Compound & Space group & Case & experimental value & Theory & Remark & Result \\
\hline
In$_{2}$O$_{3}$ & Pbcn & - & a = 7.929, b = 5.482, c = 5.59 Å (powder, on the paper's own axes); In2O3 (phase not stated): density = 7.179 g/cm³ (cubic) & r2SCAN & - & a 7.975 Å; cell parameter along the b axis 5.516 Å; lattice parameter c 5.611 Å; calculated density 7.471 g/cm^3; average distance from each atom to its closest neighbor 2.142 Å; shortest interatomic distance 2.135 Å \\
ThSi2-type BaGe$_{2}$ & I4$_{1}$/amd & - & - & RPBE & doubtful: it includes the strain energy of another functional's geometry & formation energy per atom -0.5 eV per atom \\
(0 0 1)-oriented tetragonal WSi$_{2}$ surface & I4/mmm & t$_{film}$ = 15.6 Å & - & LDA & - & mean density of states in a window of roughly ±0.2 eV centred on E$_{F}$ 0.366 states/eV per atom \\
TaMo$_{3}$S$_{8}$ & Pmm2 & Br-on-S substitution (site 1 of 4), sublattice concentration 1/16 & - & PBE+D3(BJ) & - & energy of substitution 0.0 eV \\
WMo$_{3}$ & Cmme & - & - & PBE & - & a 3.165 Å; cell parameter along the b axis 4.477 Å; lattice parameter c 17.91 Å; calculated density 12.34 g/cm^3; average distance from each atom to its closest neighbor 2.737 Å; shortest interatomic distance 2.735 Å \\
(0 0 1)-oriented LaGa$_{2}$ surface & Imma & t$_{film}$ = 4.2 Å & - & vdW-DF-C09 & - & surface energy γ 1.4 J m-2 \\
Hf4S2Se3Te3 & P3m1 & neutral Te vacancy (site 3 of 3), 36-atom cell & - & vdW-DF-cx & - & mean density of states in a window of roughly ±0.4 eV centred on E$_{F}$ 0.309 states/eV per atom \\
(11$\bar{2}$0)-oriented InGaAsSb surface & R3m & t$_{film}$ = 8.8 Å & - & LDA & - & E$_{vac}$ − E$_{VBM}$ 4.8 eV \\
(0 0 1)-oriented tetragonal rutile SnO$_{2}$ surface & - & t$_{film}$ = 8.0 Å & - & revPBE & doubtful: it includes the strain energy of another functional's geometry & surface energy γ 1.6 J m-2 \\
(1 1 0)-oriented Co$_{2}$AgCu surface & P4mm & t$_{film}$ = 5.7 Å & - & PBE & - & work function Φ 4.6 eV \\
HfSnS$_{2}$Se$_{2}$ & P2/m & two-dimensional (2D) nanosheet, 1-layer-thick film & - & r²SCAN+D3(BJ) & - & cleavage energy E$_{cl}$ 0.3 J m-2 \\
(11$\bar{2}$0)-oriented Co$_{2}$PBr surface & P$\bar{6}$m2 & t$_{film}$ = 9.6 Å & - & LDA & - & work function Φ 5.5 eV \\
LaNbO$_{4}$ & I4$_{1}$/a & Zr-on-La substitution, sublattice concentration 1/4 & - & PBE & - & lattice parameter c 11.37 Å; average nearest-neighbor distance at the 8-coordinate dopant site 2.272 Å; ΔV$_{atom}$/V$_{atom}$ -7.392 % \\
TaW$_{2}$N$_{3}$ & P$\bar{6}$m2 & - & - & r2SCAN & - & mean density of states in a window of roughly ±0.4 eV centred on E$_{F}$ 0.445 states/eV per atom \\
PbHg$_{2}$SeTe$_{2}$ & Cm & - & - & PET-MAD-S 1.6 (machine-learned potential) & - & highest zone-center phonon frequency of the computed cell 173.4 cm⁻¹ \\
(1 0 0)-oriented La$_{2}$Si$_{3}$N$_{4}$O$_{3}$ surface & P$\bar{4}$2$_{1}$m & t$_{film}$ = 7.8 Å & - & r2SCAN & - & EA 1.9 eV \\
Sc$_{3}$YAl$_{2}$N$_{6}$ & Pmm2 & O-on-N substitution (site 3 of 6), x_O = 16.7% & - & LDA & - & calculated max. energy gap near E$_{F}$ 0.585 eV; calculated highest occupied to lowest unoccupied eigenvalue gap 0.000 eV \\
(0 1 0)-oriented Pb$_{5}$S$_{3}$Se$_{2}$ surface & Immm & t$_{film}$ = 6.1 Å & - & PBEsol & - & calculated energy band gap 1.4 eV \\
In2SeS & P-3m1 & sheet, 1 layer & - & PBE+D3 & doubtful & EA 4.4 eV \\
rhombohedral Sb$_{2}$Se$_{3}$ & - & two-dimensional (2D) nanosheet, 3 layers thick & Sb2Se3 (orthorhombic, Pbnm setting, Pnma): ionisation energy = 5.13 eV ((100) face, XPS valence band edge and secondary electron cut-off) & r²SCAN+rVV10 & - & E$_{vac}$ − E$_{VBM}$ 5.2 eV \\
Fe$_{4}$PtNi$_{3}$ & Cmmm & Zn-on-Pt substitution, sublattice concentration 1/4 & - & PBE & - & mean density of states in a window of roughly ±0.4 eV centred on E$_{F}$ 0.764 states/eV per atom; near-E$_{F}$ spin polarization -44.34 %; net magnetic moment of the simulation cell (spin only) 51.53 Bohr magnetons; largest atomic spin magnetic moment 2.719 Bohr magnetons \\
(10$\bar{1}$0)-oriented SiC surface & P6$_{3}$/mmc & t$_{film}$ = 5.0 Å & SiC (alpha, P63mc): work function = 4.6 eV (300 K) & PBEsol & doubtful & work function Φ 5.8 eV \\
Ba$_{4}$TiNbSn$_{2}$O$_{12}$ & I4/mmm & - & - & PBEsol & - & volume per atom 14 Å³/atom \\
(11$\bar{2}$0)-oriented SrGeMoO$_{6}$ surface & P312 & t$_{film}$ = 5.2 Å & - & PBE & - & surface energy γ 0.4 J m-2 \\
beta-tin Si & I41/amd & (110) surface, 6.7 Å film & Si (Fd-3m): work function = 4.7 eV (single crystal, (110) face, clean reconstructed surface) & WC & - & work function Φ 4.9 eV \\
(1 1 0)-oriented Ta$_{5}$As$_{4}$ surface & I4/m & t$_{film}$ = 13.8 Å & - & PBE & - & work function Φ 4.0 eV \\
(10$\bar{1}$0)-oriented wurtzite MgTe surface & P6$_{3}$mc & t$_{film}$ = 4.0 Å & - & HSE06@PBE & - & E$_{vac}$ − E$_{VBM}$ 6.3 eV \\
(1 1 0)-oriented WMo$_{4}$ surface & I4/m & t$_{film}$ = 9.9 Å & - & r2SCAN & - & mean density of states in a window of roughly ±0.2 eV centred on E$_{F}$ 0.680 states/eV per atom \\
(1 0 0)-oriented NaFeAs surface & P4/nmm & t$_{film}$ = 5.8 Å & - & WC & doubtful & surface energy γ 1.1 J m-2 \\
tetragonal HfO$_{2}$ & - & - & HfO2 (phase not stated): band gap = 5.8 eV (approximate value) & HSE06@PBE & - & calculated energy band gap 6.5 eV \\
Zr$_{2}$SiGe & Pmn2$_{1}$ & Ga-on-Si substitution, x_Ga = 25% & - & PBEsol & - & a 3.818 Å; cell parameter along the b axis 7.037 Å; lattice parameter c 5.346 Å; average nearest-neighbor distance at the 9-coordinate dopant site 2.764 Å; ΔV$_{atom}$/V$_{atom}$ 0.891 % \\
PbHgS$_{2}$ & R3m & - & - & MACE-MPA-0 (machine-learned potential) & - & volume per atom 28 Å³/atom \\